Computed values

In the lab, FeNi (alloy, Fm-3m) shows a saturation moment per atom of 1.64 μB (magnetic induction). RPBE gives FeNi in #166 a magnetic moment per atom of 1.55 μB per atom.